DFT results

* Ba<sub>2</sub>SrLaRu<sub>2</sub>Ta<sub>2</sub>O<sub>12</sub> (P4<sub>2</sub>/nnm): r2SCAN V/N 13 Å3/atom
* Y-Zr-Ru-Ag compound Y<sub>2</sub>ZrRu<sub>2</sub>Ag<sub>2</sub> (I4/mmm): r2SCAN volumetric mass density 8.34 g/cm3, E<sub>compound</sub> − E<sub>competing</sub> phases 37 meV per atom, atomisation energy per atom 5.03 eV per atom, density of states at the Fermi level 0.30 per eV per atom
* Cu2CdSiS4 (I-42m), P on S's site: the study of a defect in DD-RSH-CAM (with r²SCAN's lattice and size correction) DD-RSH-CAM donor ionization energy 2.80 eV, E<sub>A</sub> − E<sub>VBM</sub> of the defect (DD-RSH-CAM) 1.28 eV, distance of the deepest charge transition level from the closer band edge, calculated with DD-RSH-CAM 1.28 eV
* Hf<sub>2</sub>Ti<sub>2</sub>Nb<sub>2</sub>CdB<sub>10</sub>O<sub>2</sub> (P-6m2): r2SCAN volumetric mass density 7.45 g/cm3, E<sub>compound</sub> − E<sub>competing</sub> phases 111 meV per atom, atomisation energy per atom 6.71 eV per atom, density of states at the Fermi level 0.17 per eV per atom
* Zn3CoSe4 (I-42m): r2SCAN shear modulus G 29 GPa, Young's modulus 76 GPa
* NaMgAl13Te20 (sodium magnesium aluminum telluride) (P1, No. 1): r²SCAN+rVV10 V/N 32 Å3/atom
* MgB<sub>36</sub>N<sub>36</sub>(0001) (P-3m1): r²SCAN+rVV10 surface formation energy 0.2 J/m^2
* Li2AgAlAs2 (lithium silver aluminum arsenide) (I-42d, No. 122): HSE06 theoretical E<sub>g</sub> 1.7 eV
* yttrium oxyselenide (I4/mmm): r²SCAN+rVV10 volumetric mass density 5.51 g/cm3, E<sub>compound</sub> − E<sub>competing</sub> phases 45 meV per atom, atomisation energy per atom 6.84 eV per atom
* cinnabar HgTe (P3121), start: HSE06: GW (G0W0@HSE06) theoretical E<sub>g</sub> 1.1 eV; vs experiment: HgTe (F-43m): band gap = 0 eV (a semimetal, at an unstated temperature)
* silicon monosulfide (Pnma), no spin: r²SCAN+rVV10 theoretical E<sub>g</sub> 0.0 eV
* Ag<sub>2</sub>Nb<sub>3</sub>O<sub>7</sub>F<sub>3</sub> (Cc): r²SCAN+rVV10 theoretical E<sub>g</sub>^dir 2.32 eV
* strontium titanium nitride (SrTi<sub>2</sub>N<sub>3</sub>) (Immm), (112)-oriented surface: PBEsol work function φ 2.7 eV
* NpB<sub>2</sub>C (R-3m): r2SCAN V/N 11 Å3/atom
* Mg-In compound MgIn<sub>9</sub> (P4/mmm): r²SCAN+rVV10 net magnetization 0.0 μ_B/atom
* Ti-Cu-Hg compound Ti<sub>2</sub>CuHg (P4/nmm), (001)-oriented surface: RPBE (remark: on (001), next to Hg) DFT-RPBE energy of side-by-side H<sub>2</sub>O dissociation products 1.44 eV
* Bi<sub>2</sub>OF<sub>4</sub> (C2/c): r²SCAN+rVV10 bulk modulus B 65 GPa
* K<sub>2</sub>BeSiS<sub>4</sub> (Fddd): r2SCAN volumetric mass density 2.07 g/cm3, E<sub>compound</sub> − E<sub>competing</sub> phases 6 meV per atom, atomisation energy per atom 4.03 eV per atom
* ferrocolumbite (iron(II) niobate): r2SCAN enthalpy of formation -2.6 eV per atom
* strontium titanium oxide (Sr<sub>9</sub>Ti<sub>4</sub>O<sub>17</sub>) (I4/mmm): r2SCAN net magnetization 0.0 μ_B/atom
* Ba2Sc2O5 (Pbcm): r2SCAN volumetric mass density 5.03 g/cm3, E<sub>compound</sub> − E<sub>competing</sub> phases 33 meV per atom, atomisation energy per atom 6.33 eV per atom
* TlGaO2(OH)2 (Pnma): HSE06+D3 net magnetization 0.0 μ_B/atom
* nickel manganese oxide (NiMnO<sub>2</sub>) (R-3m): r²SCAN+U volumetric mass density 6.06 g/cm3, E<sub>compound</sub> − E<sub>competing</sub> phases 11 meV per atom
* calcium hafnium oxide (Ca<sub>2</sub>HfO<sub>4</sub>) (Pbca): r2SCAN V/N 14 Å3/atom
* Pb3BiRhIr3O14 (R-3m): r2SCAN enthalpy of formation -1.1 eV per atom
* Nd3ZnAlO7 (P63): r2SCAN enthalpy of formation -3.2 eV per atom
* Cs<sub>2</sub>K<sub>2</sub>MgIn<sub>2</sub>As<sub>4</sub> (Pbcm): r²SCAN+rVV10 shear modulus G 10 GPa, Young's modulus 27 GPa
* La-Sc-Ni-Pt compound La<sub>3</sub>ScNi<sub>3</sub>Pt (Pmm2): r2SCAN V/N 22 Å3/atom
* C14 PrOs<sub>2</sub>(0001): r²SCAN+rVV10 work function φ 2.5 eV
* SnGeO<sub>3</sub> (R-3): r2SCAN net magnetization 0.0 μ_B/atom
* lithium copper oxide (LiCu<sub>6</sub>O<sub>8</sub>) (Fm-3m), (111)-oriented surface, slab: large: r2SCAN energy of adsorption of OH (r²SCAN meta-GGA) 0.89 eV, energy of adsorption of H<sub>2</sub>O (r²SCAN meta-GGA) -0.52 eV, E<sub>ads</sub>(OH) − E<sub>ads</sub>(H<sub>2</sub>O) (r2SCAN) 1.41 eV
* lead gallium fluoride (PbGaF<sub>7</sub>) (P2<sub>1</sub>): r2SCAN net magnetization 0.0 μ_B/atom